* Heusler TiRu2Al: HSE06 atomic volume 14 Å³/atom
* TiNb6Ga in Amm2, orthorhombic: HSE06 theoretical band-gap energy 0.0 eV
* RuIr2Si2 in P-3m1, trigonal: r2SCAN+rVV10 atomic volume 14 Å³/atom
* Ag2GeS3 in Cmc21, orthorhombic: HSE06 atomic volume 23 Å³/atom [experimental value: volume = 22.06 Å³/atom (diffraction)]